Curie-Weiss temperature: theory against experiment

Ca2Mn3O8 (C2/m). Calculations give 32 K with r²SCAN+U. Measurements give -150.5 K (by magnetic susceptibility, on a polycrystal).

AgCrSe2 (R3m). Calculations give 191 K with r²SCAN. Measurements give 75 K (from the magnetic susceptibility, on a single crystal).

trirutile FeTa2O6. Calculations give -5.8 K with r²SCAN+U. Experiment gives -8.3 K (roughly, from the magnetic susceptibility, on a single crystal).

monoclinic FeNbO4 (P2/c). Calculations give -72 K with r²SCAN+U. Measurements give -122 K (monoclinic, fit above 60 K, minor α-Fe2O3 impurity, Curie-Weiss fit).